Computed values

Compound & Space group & System & Functional & Cell volume per atom [Å^3/atom] & experimental value \\
\hline
pyrochlore O$_{7}$V$_{2}$Y$_{2}$ & - & - & DFT-PBEsol & 11 & - \\
CuScSe$_{2}$ & P3m1 & - & DFT-r2SCAN & 21 & - \\
Br$_{3}$Ge & R$\bar{3}$ & - & rev-vdW-DF2 & 35 & - \\
Se$_{3}$Sn$_{2}$Sr & Immm & - & DFT-r2SCAN & 29 & - \\
ScSi$_{4}$TiZr$_{4}$ & P4/m & - & DFT-HSE06 & 18 & - \\
lead(IV) oxide & I4$_{1}$/amd & +1% biaxial strain parallel to (100) & DFT-HSE06 & 16 & unstrained PbO2 (P42/mnm): volume = 13.88 Å³/atom (diffraction) \\
NiAs-type beryllium selenide & - & 2 GPa & PET-OMat-S+D3(BJ) (machine-learned potential) & 14 & - \\
K$_{2}$NaO$_{9}$Ta$_{3}$ & P$\bar{3}$m1 & -2.4% biaxial strain parallel to (0001) & DFT-HSE06 & 12 & - \\